First-principles data

PET-OMat-S (machine-learned potential) gives GaSb (Pa-3) a volume per atom of 27.4 Å³/atom.
MACE-MPA-0 (machine-learned potential) gives In2GaP2As (Imm2) an enthalpy of formation of -0.29 eV atom⁻¹.
GGA-PBEsol predicts that Cu2CdSnO4 (C2/m) (+2% equibiaxial strain in (001)) (remark: doubtful) has a d_min(Cu–first shell) of 1.860 Å and a maximum first-shell bond length around copper of 1.873 Å.
GGA-PBE predicts that GaAlN2 (P3m1) has a volume per atom of 11.2 Å³/atom.
GGA-PBE gives BaSrZr2O6 (Cmcm) (remark: doubtful) a hole effective mass (harmonic mean over directions) of 2.131 m_e.
non-SCC DFTB (tight binding) predicts that quartz (SiO2) (P3_221) (uniaxial [1-100] strain of +3%) has a volume per atom of 12.6 Å³/atom. In experiments on unstrained SiO2 (P3121), the volume is 12.62 Å³/atom (diffraction).
SCAN predicts that In5AlP6 (P3m1) has a hole effective mass (harmonic mean over directions) of 0.189 m_e.
r2SCAN+rVV10 predicts that LiCuH2 (P4/mmm) has a near-Fermi-level density of states (DOS, window half-width ≈ 0.2 eV) of 0.053 states/eV per atom.
PET-OMAD-S (machine-learned potential) predicts that hexagonal close-packed Rh ([0001] axis strained by +1%, remaining dimensions unchanged) has a strain energy of 1.878 meV/atom and a stress along the uniaxial loading direction (positive for tension) of 4.364 GPa.
GGA-PBEsol gives calcite-type AlBO3 (+3% equibiaxial strain in (0001)) a static dielectric constant κ of 9.5.
HSE06@PBE gives LuSeF (R-3m) a theoretical band gap Eg of 2.57 eV.
DFT-LDA predicts that B2 NiMn (Pm-3m) has a near-Fermi-level density of states (DOS, window half-width ≈ 0.2 eV) of 0.936 states/eV per atom, a mean Fermi velocity ⟨vF⟩ of 3.038 10⁵ m/s, a spin polarization P close to the Fermi level of -44.99 % and a largest local magnetic moment (spin contribution) of 3.242 μB.